Calculated properties

Formula, Symmetry, Case, Method, Remark, Result, expt.
PtPdF₈, #5, -0.5% axial strain in the [100] direction, HSE06@PBE, "doubtful: the step to a band edge, which was taken from another method's bands, may not hold here", computed energy gap 2.3 eV, -
Mg₂SSe, #115, -, r2SCAN, -, computed energy gap 3.4 eV, -
cubic BaRuO₃, -, pressure: 6 GPa, r2SCAN, -, net magnetization 0.4 μB/atom, "BaRuO3 (3C cubic perovskite, Pm-3m) at ambient pressure: saturation moment per atom 0.16 μB"
TaAs, P63/mmc, -, PET-OMat-S (machine-learned potential), -, modulus of rigidity (Hill average) 100.5 GPa; Hill-averaged Young's modulus 250.9 GPa; total energy with respect to the I41md structure 110.5 meV atom⁻¹, -
SrZn₂As₂, #164, -, HSE06@PBE, -, computed energy gap 1.0 eV, -
Cu2GeTe3, Imm2, -, PET-OMat-S (machine-learned potential), -, average volume per atom 28 A^3/atom, -
In3AlGa2S3Se3, Cm, -, LDA, -, hole effective mass mh* harmonically averaged over directions 0.244 m0, -
Pb2Sc2Se5, P3m1, P3m1 order with 29% unlike pairs, PBE, -, computed energy gap 0.0 eV, -
BeSc₂P₂S, #187, -, PBEsol, -, "computed direct gap Eg,dir 1.067 eV", -
LuNiGe₃, #65, -, PBE, -, average volume per atom 18 A^3/atom, -
1T-PtSe₂, -, "under biaxial strain of +1.5% in the (0001) plane, other dimensions fixed", PBE+D3(BJ), -, average nearest-neighbour interatomic distance 2.542 Å; minimum first-shell coordination distance d_min of Pt 2.542 Å; d_max from Pt to its first coordination shell 2.542 Å, -
Ba₂SrTi₃O₉, #38, -, PBE, -, average volume per atom 13 A^3/atom, -
GeZr₂O₆, #21, -, SevenNet-l3i5 (machine-learned potential), -, bulk modulus B0 69 GPa, -
V₃Ni, #223, -, PET-OMat-S (machine-learned potential), -, average volume per atom 13 A^3/atom, -
HfZrSe₂Te₂, #10, "uniaxial ε_[001] = +2.4%, ε⊥ = 0", rVV10, -, computed energy gap 0.0 eV, -
Sn₂SiGe₃, #44, "under biaxial strain of +1% in the (001) plane, other dimensions fixed", PBEsol, -, average nearest-neighbour interatomic distance 2.538 Å; minimum first-shell coordination distance d_min of Ge 2.481 Å; d_max from Ge to its first coordination shell 2.640 Å, -
TaAl, #123, -, SevenNet-0 (machine-learned potential), -, average volume per atom 17 A^3/atom, -
LaYCr₂O₆, #146, pressure: 5 GPa, RPBE, -, net magnetization 0.0 μB/atom, -
AuAlCl4, C2/m, -, PBE+D3(BJ), -, electron effective mass 0.49 m0, -
In₃GaSe₃S, #156, +0.8% (0001) biaxial strain, PET-OMAD-S+D3(BJ) (machine-learned potential), -, average volume per atom 26 A^3/atom, -
Bi2RuVO6, P4/mmm, at 8 GPa, r2SCAN, doubtful, "near-Fermi-level density of states (DOS, window half-width ≈ 0.2 eV) 0.487 states/eV per atom; spin polarisation in the vicinity of the Fermi level 82.18 %; maximum spin magnetic moment on a single atom 1.113 μB", -
ScTiN2, P-3m1, -, PBEsol, -, average volume per atom 10 A^3/atom, -
MgGeN₂, #160, -0.75% (0001) biaxial strain, PBEsol, without LO-TO splitting, highest phonon wavenumber at q = 0 (without LO–TO splitting) 828 cm-1, -
WMoN₂, #25, "under biaxial strain of -3% in the (100) plane, other dimensions fixed", r2SCAN, -, "near-Fermi-level density of states (DOS, window half-width ≈ 0.2 eV) 0.473 states/eV per atom; strain energy per atom 57.55 meV atom⁻¹; mean in-plane stress σ∥ (positive = tensile) -32.61 GPa", -
InGaSSe, -, 2D form, PBE, -, cell length a 3.864 Å; average nearest-neighbour interatomic distance 2.525 Å; height difference Δz between the highest and lowest atoms 5.020 Å, -
Ga₆InSb₇, #160, -, PBE, -, formation enthalpy -0.1 eV atom⁻¹, -
LiCu₂, #191, -, LDA, -, average volume per atom 12 A^3/atom, -
FeTe, #194, constrained to the MnTe lattice, revTPSS, -, "near-Fermi-level density of states (DOS, window half-width ≈ 0.2 eV) 1.339 states/eV per atom; maximum spin magnetic moment on a single atom 3.071 μB", "unstrained FeTe (P4/nmm): ordered moment 2 μB (for Fe, approximate value, slight excess Fe, neutron diffraction)"
WMo₂VSe₈, #6, -, r2SCAN+rVV10, -, "near-Fermi-level density of states (DOS, window half-width ≈ 0.4 eV) 0.350 states/eV per atom", -
MnCoPb, #216, -, PBE, -, net magnetization 1.2 μB/atom, -
TiHfCN, #160, -, PBEsol, -, "near-Fermi-level density of states (DOS, window half-width ≈ 0.2 eV) 0.296 states/eV per atom; mean magnitude of the group velocity on the Fermi surface 6.715 10⁵ m/s", -
InGaB₂N₄, #6, -, MACE-MPA-0 (machine-learned potential), -, modulus of rigidity (Hill average) 52.78 GPa; Hill-averaged Young's modulus 140.5 GPa; Poisson's ratio (Hill) 0.331; longitudinal wave speed cL in a polycrystal 6.474 km s⁻¹; shear sound speed (polycrystalline) 3.255 km s⁻¹; elastic Debye temperature θD 489.8 K, -